Computed values

formula	space group	method	volume [Å³ per atom]	lab value
Br1 O2 Pb2 Tl1	P4/nmm, #129	HSE06+D3	22.6	-
Ag2 In3 Pd1 Y3	P-62m, #189	BEEF-vdW	23.5	-
Bi1 O8 Tl1 W2	C2/c, #15	r2SCAN meta-GGA	13.9	-
B2 Ir2 Na1	I4/mmm, #139	r2SCAN meta-GGA	15.6	-
Sr2PdAu	P21/m	r2SCAN meta-GGA	28.3	-
Cu1 Mg1 Zn1	Imma, #74	r2SCAN meta-GGA	14.8	-
Ga5 Ni1 Pa1	P4/mmm, #123	r2SCAN meta-GGA	17.4	-
delta-YH2	Fm-3m	r2SCAN meta-GGA	11.7	volume = 12.02 Å³/atom (diffraction)
Bi2 Ga4 Ni1 Pa2	I4/mmm, #139	r2SCAN meta-GGA	22.4	-
Al1 Ga1 P1 S1	P-3m1, #164	optB86b-vdW	21.2	-
Ni1 Te1 Zr1	I4/mmm, #139	r2SCAN+rVV10	21.6	-
As2 Pd6 Te1	P-62m, #189	DFT (PBEsol)	15.9	-
PbCdTeO6	P312	r2SCAN+rVV10	13.3	-
cubic antiperovskite MgNi3C	-	r2SCAN meta-GGA	10.8	-
Zn3As2O6	Pbam	r2SCAN+rVV10	15.3	volume = 15.58 Å³/atom (diffraction)
Dy1 Ge2 Pt2	P4/nmm, #129	r2SCAN meta-GGA	18.3	-
Br2 Cl1 N3 Zr3	C2/m, #12	r2SCAN+rVV10	18.4	-
As1 Cs1 Ru1	P4/nmm, #129	DFT (PBE)	36.2	-
Na4BaO3	C2/m	r2SCAN meta-GGA	15.9	-
ThCuAsO	P4/nmm	HSE06+D3	15.8	-
BeB2O4	R-3	r2SCAN meta-GGA	7.1	-
ThPd2	I4/mmm	r2SCAN meta-GGA	21.5	-
O2 Se1 Y2	P-3m1, #164	r2SCAN meta-GGA	17.3	-
2H-YCuO2	P63/mmc	r2SCAN+rVV10	15.2	-